LiRbH2I4 in I222
functional: r²SCAN
electron effective mass: 1.14 m_e

BaCsCO3F in P-6m2
functional: GGA-PBEsol
remark: doubtful: two programs disagree under PBEsol
theoretical band gap: 4.32 eV

InGa3Al2Sb6 in C222
functional: PET-OMAD-S+D3(BJ) (machine-learned potential)
formation energy: -0.04 eV/atom

AgNa2AsTe4 in I-4
functional: r²SCAN+D3(BJ)
remark: without LO-TO splitting
highest zone-center phonon: 223 cm-1

yttrium orthovanadate in I4_1/amd, at 3 GPa
functional: HSE
theoretical smallest direct gap: 4.475 eV
experiment: YVO4 (I41/amd) at ambient pressure: band gap = 3.7 eV (host lattice of activated phosphor)

ordered CaGa0.5Al0.5 in Cmcm
functional: r²SCAN
lattice constant a: 9.254 Å
lattice constant b: 7.665 Å
lattice constant c: 5.541 Å
density: 2.989 g/cm³
mean distance to the nearest neighbour: 2.921 Å

ZnSr2O3 in Imm2
functional: GGA-PBEsol
remark: doubtful
hole mass (harmonic mean over directions): 2.590 m_e

GaNiHf4 in I422
functional: r²SCAN
density: 12.50 g/cm³
mean distance to the nearest neighbour: 2.725 Å
lattice constant a: 6.585 Å
lattice constant c: 5.162 Å
mean distance from the Ga site to its 10 nearest neighbours: 2.754 Å

VMo2 in I4/mmm
functional: PET-OMAD-S (machine-learned potential)
remark: without LO-TO splitting
highest zone-center phonon: 287 cm-1

MgZnCs2I2Br4 in I4/mmm
functional: DD-r²SCANH
theoretical band gap: 3.52 eV

ScYCS in R3m
functional: GGA-PBEsol
remark: without LO-TO splitting
highest zone-center phonon: 494 cm-1

YNa2SbS4 in P2/m
functional: DFT-LDA
formation energy: -1.40 eV/atom

ordered W0.375Mo0.625 in Im-3m
functional: PET-OMAD-S (machine-learned potential)
longitudinal speed of sound in a polycrystal: 5.457 km/s
transverse speed of sound in a polycrystal: 2.738 km/s
elastic Debye temperature: 366.9 K

Sc2CuPdAl2 in C2/m
functional: HISS
volume: 16.8 Å³/atom

Ba6SeSTe4 in C2/m
functional: optB88-vdW
hole mass (harmonic mean over directions): 0.443 m_e

ZnAuAl2Ba in I4mm
functional: r²SCAN
volume: 22.6 Å³/atom

Cd3ZnTe3S in Pmm2
functional: PET-OMat-S (machine-learned potential)
volume: 31.7 Å³/atom

AlGa2In3P6 in C222
functional: HSE
theoretical smallest direct gap: 2.017 eV

I2Br in C2
functional: r²SCAN+D3(BJ)
remark: without LO-TO splitting
highest zone-center phonon: 168 cm-1

Cs6OTe2 in Fm-3m
functional: evGW0@PBEsol
theoretical smallest direct gap: 2.973 eV

TiTaW2 in F-43m
functional: EAM (force field)
bulk modulus: 204 GPa

Co2Yb in Fd-3m, +2% biaxial strain in the (001) plane
functional: GGA-PBEsol
lowest optical phonon at the zone centre (negative if imaginary): 113.5 cm⁻¹

tetragonal hafnia, +1.5% uniaxial strain along [001]
functional: HSE
theoretical smallest direct gap: 6.457 eV
energy relative to the unstrained cell: 2.052 meV/atom
uniaxial stress, positive in tension: 4.350 GPa
experiment: unstrained HfO2 (monoclinic, P21/c): smallest direct gap = 5.61 eV (powder, 300 K, diffuse reflectance)

BiAg2NaBr3Cl3 in P1
functional: DD-r²SCANH
theoretical band gap: 4.70 eV